compound  space group  theory  formation energy [eV per atom]  lab value
MoWSe₂Te₂  P3m1, No. 156  r2SCAN+rVV10  -0.4  -
Ti₂N (dititanium nitride)  P3̄m1, No. 164  RPA@r2SCAN  -1.3  Ti2N (P42/mnm): formation enthalpy = -1.373 eV/atom (handbook value quoted as experimental)
AgCuZnPbTe4  I-4  r2SCAN meta-GGA  -0.2  -
Sc₂Se  P6₃mc, No. 186  HSE06 hybrid DFT  -1.1  -